First-principles data

When B11 TiAu (space group P4/nmm) is calculated with PET-OMat-S (machine-learned potential), the average volume per atom is 17.1 Å³/atom. Measurements on TiAu (Pm-3m) find a volume of 17.23 Å³/atom (diffraction).